Formula & Space group & Case & Functional & Computed largest spacing between adjacent energy levels near the Fermi level [eV] & Computed E$_{gap}$ (HOMO-LUMO) [eV] & measured \\
\hline
Cd3ZnSe4 & P3m1 & - & HSE06 & 1.711 & 1.711 & - \\
cubic ordered Al$_{0.75}$Ga$_{0.25}$N & Pm$\bar{3}$m, no. 221 & - & r2SCAN & 2.437 & 2.437 & Al0.75Ga0.25N (alloy, wurtzite, P63mc): band gap 5.25 eV (film, 300 K, deep-UV photoluminescence) \\
open-framework Si (Si24) & Cmcm & - & PBE & 0.492 & 0.492 & band gap 1.3 eV (orthorhombic o-Si24 (CAS zeolite type), quasidirect, approximate) \\
ilmenite-type cadmium metastannate & - & neutral tin-site vacancy (V$_{\mathrm{Sn}}$), 30-atom cell & LDA & 0.291 & 0.074 & undoped CdSnO3 (ilmenite, R-3): band gap 3.07 eV \\
tetragonal ordered Mg$_{0.5}$Zn$_{0.5}$O & P$\bar{4}$m2, no. 115 & copper replacing zinc (Cu$_{\mathrm{Zn}}$), 1 in 8 & PBE & 1.068 & 0.000 & Mg0.5Zn0.5O (alloy, P63mc): band gap 4.5 eV (film) \\
tetragonal Ge$_2$N$_4$Si & I$\bar{4}$2d, no. 122 & - & HSE06@PBE & 3.826 & 3.826 & - \\
CuAu-ordered In$_{0.5}$Ga$_{0.5}$P & - & - & HSE06@PBE & 1.463 & 1.463 & In0.5Ga0.5P (alloy, F-43m): band gap 1.98 eV \\
cubic tungstic oxide (WO$_3$) & Im$\bar{3}$, no. 204 & niobium replacing tungsten (Nb$_{\mathrm{W}}$), 25% Nb & r2SCAN & 1.193 & 0.000 & undoped WO3 (P21/c): band gap 2.7 eV \\